Formula; Symmetry; System; Functional; Remark; Result; measured
HfFeSn(110) slab; F-43m, no. 216; -; r2SCAN; -; work function 4.29 eV; -
GaAsO3; R-3; -; r²SCAN+rVV10; -; magnetic moment 0.00 μB/atom; -
yttrium(III) selenide; Fddd, no. 70; -; r2SCAN; -; bulk modulus 44 GPa; -
Tl2Sc4O7(001) slab; C2/m, no. 12; -; r²SCAN+rVV10; -; surface energy 0.45 J/m2; -
ThMgCo2; Pmma; -; r2SCAN; -; magnetic moment 0.72 μB/atom; -
Cd4(OH)S3Cl; P21/m, no. 11; -; r²SCAN+rVV10; -; magnetic moment 0.00 μB/atom; -
NiPt3(0001) slab; R-3m, no. 166; -; learned potential, on a structure that it relaxed and DFT didn't; -; "adsorption energy of H by a learned potential, on a structure that it relaxed and DFT didn't -0.15 eV; adsorption energy of O by a learned potential, on a structure that it relaxed and DFT didn't 2.20 eV; adsorption energy of H less that of O by a learned potential, on a structure that it relaxed and DFT didn't -2.35 eV"; -
Be3GePN5; P-4; (100) surface; r2SCAN; -; ionization potential 5.78 eV; -
CaSc4In2S8; C2/m, no. 12; -; r²SCAN+rVV10; -; "mean surface energy of the equilibrium shape 0.39 J/m²; share of the equilibrium shape on its main form of face 55 %; flatness of the equilibrium shape 2.72; elongation of the equilibrium shape 1.12; sphericity of the equilibrium shape 0.74; formation energy of a 5 nm particle -1.793 eV per atom"; -
Bi4Ti9O18; P-1; -; PBEsol; -; "shear modulus 20 GPa; Young's modulus 50 GPa"; -
VSi2; I4/mmm; (001) surface; r2SCAN; -; work function 4.11 eV; VSi2 (P6422): work function 4.63 eV (photoemission in ultrahigh vacuum)
Ag2GeTeS2; Imm2; -; r²SCAN+rVV10; -; "density 5.35 g/cm³; energy above competing phases 37 meV/atom; cohesive energy 3.38 eV/atom"; -
Bi12MoSb11Te36; P1, no. 1; -; r²SCAN+rVV10; -; bulk modulus 30 GPa; -
LiNbF6; R-3; -; G0W0@r²SCAN (with r²SCAN's spin-orbit coupling added); -; "theoretical least direct gap by G0W0 with spin-orbit coupling 9.75 eV; theoretical excess of the least direct gap over the band gap by G0W0 with spin-orbit coupling 0.00 eV"; -
CsLi11Nb12O24; P-3, no. 147; -; HSE06; -; theoretical band gap 0.77 eV; -
Mg2ZnF6(110) slab; P42/mnm, no. 136; -; r2SCAN; -; adsorption energy of CO by the try's functional -0.51 eV; -
Hf4ZrN4; I4/m, no. 87; -; r2SCAN; -; "density 12.24 g/cm³; energy above competing phases 46 meV/atom; cohesive energy 7.31 eV/atom; states at Fermi level 0.42 per eV per atom"; -
lanthanum fluorosulfide(20-21) slab; P63/mmc, no. 194; -; r2SCAN; perhaps lowered by a distortion; surface energy 0.68 J/m2; -
tripotassium phosphate; P213, no. 198; -; r2SCAN; -; "density 2.69 g/cm³; energy above competing phases 19 meV/atom; cohesive energy 4.54 eV/atom"; K3PO4 (Pnma): density 2.6 g/cm³ (298 K)
Cu3BS3; Pnma, no. 62; S-site P (P(S)); r²SCAN+rVV10, against HSE06's band edges; -; "defect's acceptor level, above the valence-band top 0.08 eV; defect's deepest level, from the nearer band edge 0.08 eV"; -
AcTaO4(100) slab; P21/c, no. 14; -; r2SCAN; -; ionization potential 6.85 eV; -
MgGaBr3; Pnma; -; r2SCAN; -; magnetic moment 0.00 μB/atom; -
MgNb2O4; Pbcn, no. 60; neutral Nb vacancy (V(Nb)), Nb-rich; PBEsol; -; formation energy 3.13 eV; -
Lu3AlO6; R-3, no. 148; -; an estimate of Ce³⁺'s light (PBEsol ΔSCF and a learned potential's force constants); -; "estimated Stokes shift of Ce³⁺ 0.13 eV; estimated width of each of Ce³⁺'s two emission bands at 300 K 153 meV"; -